Formula  Space group  System  Theory  Average volume per atom [A^3/atom]  observed
Ruddlesden–Popper Sr₃Ti₂O₇  -  (001) biaxial strain, ε = -2%  DFT-PBE  12.9  unstrained Sr3Ti2O7 (I4/mmm): volume 12.92 Å³/atom (diffraction)
HfTa2TiSi4  Pmmm  at 20 GPa  DFT-PBEsol  14.0  -
LuGa2AlO6  R3  -  revTPSS  10.2  -
HfZrNb₂O₈  P4̄m2  (001) biaxial strain, ε = -1.5%  DFT-PBE  10.8  -
MnFeCo₆  P4/mmm  (110) biaxial strain, ε = +0.8%  SevenNet-0 (machine-learned potential)  11.0  -
wurtzite indium phosphide  -  at a pressure of 0.5 GPa  Vashishta (force field)  25.7  InP (F-43m) at ambient pressure: volume 25.03 Å³/atom (diffraction)
CdHgBe₃Se₅  Imm2  -2.4% uniaxial strain parallel to [100]  MACE-MPA-0+D3(BJ) (machine-learned potential)  20.8  -
BaCaTiNbO₆  P4mm  at a pressure of 5 GPa  PET-MAD-S 1.6 (machine-learned potential)  12.4  -
FeNiSi₂O₆  R3̄  (0001) biaxial strain, ε = +2%  DFT-PBE  11.1  -
CsCl-type RuGa  -  -  LAK  14.1  volume 13.64 Å³/atom (diffraction)
BaCu₂S₂  I4/mmm  +2% uniaxial strain parallel to [100]  RPBE  20.6  unstrained BaCu2S2 (Pnma): volume 19.67 Å³/atom (diffraction)
SrNi₂Si₄  Fddd  -  DFT-PBE  18.4  -